First-principles data

AlTi₃C [Pm-3m, no. 221], Ti-site Ga (Ga_Ti), 1 in 24 by PBEsol → density of states within about 0.4 eV of the Fermi level 0.659 states/eV per atom
InBiSb₂Te₆, Te-site Br (Br_Te) (next to 1 In and 2 Sb) in a sheet, 1 in 12 by PBEsol (remark: doubtful) → work function 4.40 eV
(010) V₂Sc₂O₇ surface [C2/m, no. 12], 13.3 Å film by mTASK → largest spin moment on one atom 1.181 μB
NbAu4 [I4/m], (101) surface, 10.5 Å film by PBEsol → surface energy 1.55 J/m²
Sr2CaAg6, (10-10) film, about 7 Å thick ({11-20} on the underlying hexagonal axes), with Cd for the outermost Ag by r²SCAN → work function 3.47 eV
NiFeTe [P-3m1, no. 164] by rVV10 → formation energy -0.05 eV per atom
vacancy-ordered double perovskite Rb2HfCl6 [Fm-3m], neutral H interstitial, 36-atom cell by PBEsol → largest shift of a host atom 0.254 Å
BaNiO2, (100) film, about 14 Å thick, with Se for the outermost O by r²SCAN → density of states within about 0.2 eV of the Fermi level 0.189 states/eV per atom, spin polarisation near the Fermi level 32.79 %, largest spin moment on one atom 0.293 μB
ilmenite-type LiNbO3 [R-3], V substituting for Nb, 1 in 8 by AM05 (remark: doubtful: it includes the strain energy of another functional's geometry) → substitution energy 1.11 eV
Rh5Pt [P-62m], neutral Pt vacancy, 36-atom cell, Rh-rich by PBEsol → formation energy 2.05 eV
(11-20) SnGe₄S₂Te₃ surface [R3m, no. 160], 4.1 Å film by SOGGA → ionization energy 4.79 eV
(110) AuMoZr₂ surface [P4/mmm, no. 123], 7.2 Å film by r²SCAN → density of states within about 0.2 eV of the Fermi level 0.963 states/eV per atom
HfTi2Al2 [P4/mbm], (100) surface, 14.7 Å film by PBEsol → surface energy 2.14 J/m²
Sr2CaAu2 [P4/mbm] by MACE-MPA-0 (machine-learned potential) → elastic constant C44 22.23 GPa, Poisson's ratio (Hill average) 0.302, longitudinal speed of sound in a polycrystal 2.765 km/s, transverse speed of sound in a polycrystal 1.472 km/s, elastic Debye temperature 155.1 K
InB₃N₄ [P3m1, no. 156], neutral B interstitial (Bᵢ), 32-atom cell, from the pure elements by HSE06 (remark: doubtful: it includes the strain energy of another functional's geometry) → formation energy 0.42 eV
Ba3Pd4Zn4 [I-42m], Au substituting for Zn, 1 in 12 by HSE06 → density of states within about 0.4 eV of the Fermi level 0.476 states/eV per atom
(010) ZnHgS₂ surface [Pna2₁, no. 33], 15.9 Å film by EV93 → electron affinity 3.88 eV
Ta4Cr9 [R-3m], neutral Ta vacancy (16-fold site), 52-atom cell by PBEsol → density of states within about 0.4 eV of the Fermi level 0.922 states/eV per atom
strontium dialuminate [C2/c, no. 15], Sr-site Hf (Hf_Sr), 1 in 4 by r2SCAN+D3(BJ)-ATM → substitution energy 5.54 eV
Zn₃CdCsAs₃ [Pmm2, no. 25] by r²SCAN → lattice constant a 4.234 Å, lattice constant b 4.311 Å, lattice constant c 10.78 Å
H₂Pb₃O₃I₂ [P-1, no. 2], neutral H-site vacancy (V_H), 40-atom cell, from the pure elements by MACE-MPA-0 (machine-learned potential) → formation energy 1.15 eV
In₆SrBa₄ [P-6m2, no. 187], neutral In-site vacancy (V_In) (10-fold site), 33-atom cell by r²SCAN → mean outward shift of the defect site's first shell of neighbours -0.004 Å, largest shift of a host atom 0.152 Å
MgCd6ZnSe8 [I-4m2] by HISS (remark: doubtful) → calculated widest gap near the Fermi level 2.197 eV, calculated gap between filled and empty levels 2.197 eV
Ni₆SiSb [P4/mmm, no. 123] by rMS-RPBEl → density of states within about 0.4 eV of the Fermi level 0.657 states/eV per atom
IrMoTaTi, (110) film, about 9 Å thick by HSE06 → density of states within about 0.2 eV of the Fermi level 0.471 states/eV per atom
Zn₂Pd₂SrBa [P-3m1, no. 164], Zn-site Au (Au_Zn), 1 in 8 by HSEsol (remark: doubtful) → density of states within about 0.4 eV of the Fermi level 0.324 states/eV per atom
Sn2GeSi [Pm] by HSE06 (remark: doubtful: it includes the strain energy of another functional's geometry) → formation energy 0.13 eV per atom
(11-20) InCdPSe surface [R3m, no. 160], 8.4 Å film by PBEsol → ionization energy 5.50 eV
1T-titanium ditelluride [P-3m1, no. 164], Ti-site Au (Au_Ti), 1 in 9 by r2SCAN+rVV10 → substitution energy 3.15 eV
barium zirconate [Imma, no. 74] by vdW-DF-cx → volume 14.8 Å³ per atom; vs expt.: BaZrO3 (Pm-3m): volume = 14.73 Å³/atom (diffraction)
(101) ZnCu₂Cl₄ surface [I-42m, no. 121], 14.2 Å film by HSE06 → electron affinity 3.39 eV
ZnKP [P-6m2, no. 187] by HSE06 → calculated widest gap near the Fermi level 1.510 eV, calculated gap between filled and empty levels 1.510 eV